Calculated properties

Formula	Space group	Theory	Remark	Bulk modulus [GPa]	experiment
CdS2Zn	I-42d	r2SCAN	-	70	-
F6HgK2Li	Fm-3m	SevenNet-0 (machine-learned potential)	-	37	-
CdMg4ZnZr4	Cmmm	PBEsol	-	69	-
AlCo6Mg3Si2	Immm	r2SCAN	-	175	-
CoV15	Cmmm	PBEsol	-	203	V0.9375Co0.0625 (alloy, Im-3m): bulk modulus 173 GPa (ultrasonic pulse-echo)
Cd2BiSbO6	R3	SevenNet-l3i5 (machine-learned potential)	-	104	-
HfZrNbN2	R3m	PBEsol	-	239	-
ZrGeO4	I41/a	rigid-ion Morse (force field)	-	247	bulk modulus 238 GPa
BaCa2MgSe4	Cmcm	SevenNet-l3i5 (machine-learned potential)	-	42	-
Ga5N2P3	Imm2	MACE-MPA-0 (machine-learned potential)	-	80	-
Gd2GeNi8Si	Immm	PBEsol	-	165	-
HfNb11	Cmmm	PET-MAD-S 1.6 (machine-learned potential)	-	114	-
Hf2Ti3MoSi4	Pm	PET-OMat-S (machine-learned potential)	-	152	-
BCCoGd	Cc	PET-OMat-S (machine-learned potential)	-	148	-
FeNi4Pt	P2/m	PET-OMat-S (machine-learned potential)	-	101	-
Ni3TiZn2	P4/mmm	PBEsol	-	169	-
O4Sr2Ta	I4/mmm	PBEsol	-	145	-
O8Si3Ti	Immm	r2SCAN	-	286	-
Al2AsP	I-42d	MACE-MPA-0 (machine-learned potential)	-	92	-
Cr6N2AsP	I-42m	PET-OMat-S (machine-learned potential)	-	189	-
MoTa5	P-3m1	EAM (force field)	-	203	-
HfMn2O8W	Cmmm	PBEsol	not the ground state	150	-
Fe3Ir6Ni5	Amm2	PET-OMat-S (machine-learned potential)	-	213	-
Al8Ga3InY4	I4/mmm	MACE-MPA-0 (machine-learned potential)	-	66	-
TaW2	P63/mmc	PBEsol	-	269	-
CoPt4	I4/m	PBEsol	-	270	-
Cu2HfSe4Tl2	C2/m	PET-OMAD-S (machine-learned potential)	-	44	-
AlHf2	P63/mmc	r2SCAN	-	118	-
Al6CoRh2Ru3	Cmmm	r2SCAN	-	213	-
CrIrTi2	P4/mmm	r2SCAN	-	213	-
CaMgAgInSe4	I-4	HSE06	-	42	-
Al4Ni3Ru	P4/mmm	PET-OMat-S (machine-learned potential)	-	164	-